| formula | symmetry | functional | result | experiment |
|---|---|---|---|---|
| wurtzite InP | P63mc | r²SCAN+D3(BJ) | conduction-band effective mass 0.07 m_0 | InP (P63mc): electron mass 0.078 m_e (nanostructure, along c, magneto-photoluminescence up to 29 T) |
| SnHgSeTe | R3m | r²SCAN+SOC | DOS within ~0.2 eV of EF 0.400 states/eV per atom; Fermi velocity averaged over the Fermi surface 7.406 10⁵ m/s | - |